DFT results

WMoTe4 (space group Cm, No. 8), two-dimensional crystal, 2 ML / BLYP (remark: doubtful) / ionization energy 4.51 eV
PtTe2 (space group P-3m1, No. 164), (10-10) face, d_slab = 14.0 Å / WC (remark: doubtful: it includes the strain energy of another functional's geometry) / surface energy 0.72 J/m2
CdSn3O4, two-dimensional crystal / PBE+D3 (remark: doubtful: a label or description may not fit the structure that was computed) / density of states within about 0.4 eV of the Fermi level 0.001 states/eV per atom
hcp Ru (space group P63/mmc), (10-10) surface, 14.1 Å film / EAM (force field) / surface energy 2.93 J/m2
Ba2CoO4 (space group Pnma, No. 62), neutral point defect V(O) (3-fold site), 28-atom host supercell / DFT-r2SCAN (remark: not the ground state) / net spin moment of the cell 18 μB / largest spin moment on one atom 2.852 μB
Ga2PSb (space group R3m, No. 160), neutral point defect V(Ga) (next to 3 P and 1 Sb), 32-atom host supercell / DFT-PBEsol (remark: doubtful) / net spin moment of the cell 0.475 μB / largest spin moment on one atom 0.037 μB
Cd2Zn2TeSe3 (space group R3m, No. 160) / DFT-r2SCAN / hole mass (harmonic mean over directions) 0.265 m_e
Al4Te2SeS, two-dimensional crystal / DFT (LDA) (remark: doubtful) / ionization energy 5.22 eV
Hg2SSe (space group P-4m2, No. 115), neutral point defect Se(S), 32-atom cell, μi = μi(pure element) / DFT-r2SCAN / formation energy -0.10 eV
W5Mo2 (space group Fmmm, No. 69) / DFT-r2SCAN / formation energy 0.01 eV/atom
BaTiO3 (space group Cmm2, No. 35), point defect H(O) (6-fold site), biaxial ε∥ = +2.4% on (110), doping level 1/18 / DFT-PBE / lattice constant a 5.592 Å / lattice constant b 5.771 Å / lattice constant c 4.304 Å / mean distance from the doped site to its 2 nearest neighbours 2.187 Å / change in volume per atom 0.317 %
Fe5ZnO8 (space group F-43m, No. 216) / MACE-MPA-0 (machine-learned potential) (remark: not the ground state) / volume 11.5 Å³/atom
Ga4SeS3 (space group Cm, No. 8) / PBEsol+D3 / volume 21.8 Å³/atom
In3GaSbAs3 (space group Pmm2, No. 25), biaxially strained by +1% in the (001) plane (tetragonal {001}) / DFT-PBEsol / lattice constant a 4.340 Å / lattice constant b 4.367 Å / lattice constant c 12.03 Å
Cu2ZnSnS4 (space group I-42m), As substituting for S, 1 in 16 / DFT-PBEsol / calculated gap between filled and empty levels 0.000 eV
In2AsSb (space group P-4m2, No. 115) / PBEsol0 / calculated widest gap near the Fermi level 0.953 eV / calculated gap between filled and empty levels 0.953 eV; vs observed: InAs0.50Sb0.50 (alloy, zinc blende, F-43m): band gap = 0.11 eV (film, 5 K, magneto-infrared transmission)
Pb2SSe (space group P4/nmm, No. 129), (100) face, d_slab = 8.6 Å / DFT-r2SCAN / electron affinity 3.27 eV
Zn6S2Se3Te (space group Pm), P substituting for Se (site 3 of 3), 1 in 6 / mBJ / calculated widest gap near the Fermi level 2.324 eV / calculated gap between filled and empty levels 0.000 eV
antifluorite Be2B (space group Fm-3m, No. 225), point defect Ni(Be), substitution level 1/32 / PET-OMat-S (machine-learned potential) / substitution energy -0.41 eV
Cd4Hg2S5Te (space group P1), neutral S vacancy (site 3 of 5), 24-atom cell, from the pure elements / DFT-PBE / formation energy 1.34 eV
Nb2CN (space group P4/mmm) / DFT-PBE (remark: doubtful) / density of states within about 0.4 eV of the Fermi level 0.459 states/eV per atom / energy of mixing from NbC and NbN in the Fm-3m structure -8.178 meV/atom
β-GaS (space group P6_3/mmc, No. 194), two-dimensional crystal, layer number N = 1 / PBE+D3 / ionization energy 6.28 eV; vs observed: GaS (P63/mmc): ionisation energy = 6.5 eV (ultraviolet photoemission in ultrahigh vacuum)
SnGeBi4S8 (space group C2/m), sheet, 2 layers / DFT (LDA) / ionization energy 6.37 eV
tetragonal LaC2 (space group I4/mmm), (110) surface, 5.6 Å film / DFT-PBE / surface energy 0.56 J/m2